DFT results

- Ni2Si (P-62m, No. 189): DFT (PBEsol) volume 10.7 Å³ per atom [lab value: Ni2Si (P63/mmc): volume 10.51 Å³/atom (diffraction)]
- Sc4PdNi2Cu (R-3m, No. 166), -0.5% equibiaxial strain in (10-10): r2SCAN meta-GGA volume 16.4 Å³ per atom
- CdZrAg (P63/mmc, No. 194): PET-MAD-S 1.6 (machine-learned potential) volume 20.0 Å³ per atom
- ScAsS4 (P-1, No. 2): MACE-MPA-0+D3(BJ) (machine-learned potential) volume 21.8 Å³ per atom
- In4BNP4 (Cm): PET-OMAD-S (machine-learned potential) volume 19.9 Å³ per atom
- ordered Si0.5Ge0.1Sn0.4 (I-4m2, No. 119), external pressure of 2 GPa: GFN1-xTB (tight binding) volume 25.7 Å³ per atom
- alpha-Ti, +2.4% equibiaxial strain in (10-10): HSE06 hybrid DFT volume 17.7 Å³ per atom [lab value: unstrained Ti (P63/mmc): volume 17.66 Å³/atom (diffraction)]
- CdTl4Sb4S (R3m, No. 160): optB88-vdW volume 37.2 Å³ per atom